First-principles data

- Co3NiIr2 (space group Pm): r2SCAN meta-GGA bulk modulus B0 253 GPa
- HfNi3Cu2 (space group R3m): r2SCAN, from the Fermi surface direction-averaged plasma frequency 3.34 eV
- TiSi2-type TiGe2: r2SCAN meta-GGA formation energy per atom -0.39 eV/atom
- MnB13C (space group Ima2), (101) surface: r2SCAN meta-GGA surface energy γ 2.38 J/m²
- ordered Ga0.5Al1.5O3 (space group Pc): HSE06 hybrid DFT computed electronic band gap 6.87 eV [experimental value: Ga0.5Al1.5O3 (alloy, R-3c): band gap = 7.88 eV (film, XPS energy-loss onset)]
- Bi2O3 (space group C2), (101) surface: r2SCAN meta-GGA surface energy γ 0.37 J/m²
- Al2S3 (space group R3m): vdW-DF3-opt2 computed electronic band gap 2.18 eV [experimental value: Al2S3 (wurtzite): band gap = 4.1 eV (298 K)]
- La3GaO6 (space group Cmc21), (110) surface: r2SCAN meta-GGA surface energy γ 0.87 J/m²
- Mg3Ni4ScTi8O24 (space group R-3): r2SCAN meta-GGA magnetic moment 0.17 Bohr magnetons per atom
- HfRuIrIn (space group F-43m), (111) surface: GGA-PBEsol surface energy γ 2.60 J/m²
- V5Mn4Fe (space group R-3m), (10-10) surface: r2SCAN meta-GGA vacuum work function 3.90 eV
- NaGdSi2N4 (space group I-4): r2SCAN+U, at the ground state's structure estimated depth of the Ce³⁺ 5d level below the conduction band edge 0.58 eV
- SnGeO3 (space group R-3c): r2SCAN meta-GGA computed direct band gap 3.47 eV
- IrPd6Pt18Cu7 (space group R32): r2SCAN meta-GGA volume 14.5 Å³ per atom
- Fe2Pd (space group P63/mmc): r2SCAN meta-GGA magnetic moment 1.96 Bohr magnetons per atom
- Ta3O7Br (space group Cmcm): r2SCAN meta-GGA density 6.97 g/cm3, E_compound − E_competing phases 17 meV atom⁻¹, E_coh 6.96 eV/atom
- Sr2ZrSnO6 (space group P21/c): HSE06 hybrid DFT computed direct band gap 6.00 eV, computed band gap in the presence of spin-orbit coupling 5.93 eV
- ZrMnZn4 (space group F-43m): r2SCAN meta-GGA density 7.47 g/cm3, E_compound − E_competing phases 65 meV atom⁻¹, E_coh 2.65 eV/atom, D(EF) 0.44 per eV per atom
- Ba4Sr4Ca4H5F19 (space group P3m1), Na on Ca's site: r2SCAN, against HSE06's band edges depth of the donor charge transition level from the CBM 2.25 eV, depth of the deepest CTL from the closest band edge 2.25 eV, acceptor charge transition level referenced to the VBM 2.65 eV
- CoTe3 (space group P-31m), (11-21) surface, no spin: r2SCAN+rVV10 surface energy γ 0.62 J/m²
- HgTiO3 (space group P21/c): r2SCAN meta-GGA elastic shear modulus 25 GPa, Young's modulus of elasticity 63 GPa
- CuZn37PtInTe40 (space group Pm): r2SCAN+rVV10 volume 28.2 Å³ per atom
- Na2NbSe2 (space group R3m): r2SCAN+rVV10 formation energy per atom -0.92 eV/atom
- CdIn2GeN4 (space group I-42m), (102) surface: r2SCAN+rVV10 VBM depth below vacuum 5.41 eV